DFT results

crystal & symmetry & system & measured & functional & result \\
\hline
Ti$_2$V$_2$C$_3$ & #160 & at 12 GPa & - & WC & volume 10.0 Å³ per atom \\
Fe2NiPt & P4/mmm & - & - & EAM (force field) & lowest optical phonon at the zone centre (negative if imaginary) 140.0 cm⁻¹ \\
MgHg$_4$S$_4$Se & #44 & - & - & PET-MAD-S 1.6 (machine-learned potential) & lowest optical phonon at the zone centre (negative if imaginary) 17.96 cm⁻¹ \\
NbCo$_2$Cu & #139 & on the lattice of MoCo2Cu & - & PBEsol & net moment 0.00 μB per atom \\
In$_2$Ga$_2$STe$_5$ & #8 & +3% biaxial strain in the (100) plane & - & HSE06 & lattice constant a 14.06 Å; lattice constant b 4.327 Å; lattice constant c 12.63 Å; density 4.963 g/cm³; mean distance to the nearest neighbour 2.609 Å; shortest distance from S to its first shell of neighbours 2.521 Å \\
Mg2Zn5STe6 & Cm & on the lattice of Mg2Cd5STe6 & - & HSE06 & calculated smallest direct gap 1.669 eV \\
Sr2AuAl & R3m & - & - & vdW-DF-cx & density of states within about 0.2 eV of the Fermi level 0.786 states/eV per atom; mean Fermi velocity 3.635 10⁵ m/s \\
Ba$_2$SnTiO$_6$ & #123 & started as P4/mmm & - & HSEsol & calculated band gap 3.92 eV \\
CaMgC$_2$N$_4$ & #166 & - & - & PBEsol & density 2.392 g/cm³; mean distance to the nearest neighbour 1.506 Å; lattice constant a 3.452 Å; lattice constant c 29.15 Å; mean distance from the Ca site to its 6 nearest neighbours 2.384 Å \\
Mn$_4$Cu$_3$Al & #71 & at 3 GPa & - & PBEsol & volume 11.1 Å³ per atom \\
Cs$_2$TlCl$_5$ & #107 & +1.5% uniaxial strain along [110] & unstrained Cs2TlCl5 (Pnma): volume = 32.49 Å³/atom (diffraction) & PBEsol & volume 35.8 Å³ per atom \\
CsHg$_4$Bi$_3$ & #123 & - & - & PBEsol & volume 32.5 Å³ per atom \\